{"formula": "cubic sodium tetrathiophosphate", "xc": "r2SCAN, of the electrons alone, at long wavelengths", "optical anisotropy Δn": 0.000, "index of refraction": 1.997}
{"formula": "Ba3Bi5Sb4", "sg": "P4/mmm", "xc": "r2SCAN+rVV10", "V/N [A^3/atom]": 32.1}
{"formula": "Na2O (sodium monoxide)", "sg": "Fm-3m", "xc": "the Bethe-Salpeter equation (on r2SCAN's bands)", "lowest singlet exciton binding energy from the Bethe–Salpeter equation [eV]": 0.657, "energy offset ΔE of the lowest optically bright exciton from the lowest singlet state [meV]": 0.000, "first bright exciton's total oscillator strength [per nm³]": 3.95, "f_osc (first bright exciton, optimal polarization) [per nm³]": 4.0, "exciton singlet–triplet splitting [meV]": 99.8}
{"formula": "Na3CaNiGe", "sg": "P4/nmm", "xc": "r2SCAN", "imaginary part of the interband dielectric function averaged over 800–2500 nm": 28.1, "average 700–1350 nm optical absorption per particle volume for a small spherical nanoparticle in water [μm² per μm³]": 4.9, "average 400–700 nm optical absorption per particle volume for a small spherical nanoparticle in water [μm² per μm³]": 67.3}
{"formula": "double perovskite tricalcium tungstate", "xc": "HSE06", "remark": "without LO-TO splitting", "top zone-centre optical mode [cm-1]": 830, "measured": "highest zone-centre phonon 811 cm⁻¹ (powder, Raman)"}
{"formula": "ordered Rb0.5K0.5Cu2Si", "sg": "R-3m", "xc": "r2SCAN", "ρ_calc [g/cc]": 4.06, "decomposition energy (negative if stable) [meV atom⁻¹]": 14, "cohesive energy of the solid [eV per atom]": 3.39, "density of states at the Fermi level [per eV per atom]": 0.42}
{"formula": "pyrite-type iron diselenide", "xc": "HSE06", "calculated energy gap [eV]": 1.58, "measured": "FeSe2 (Pnnm): band gap 0.9 eV"}
{"formula": "CaI2·2H2O", "sg": "C2/m", "xc": "rev-vdW-DF2", "V/N [A^3/atom]": 19.9}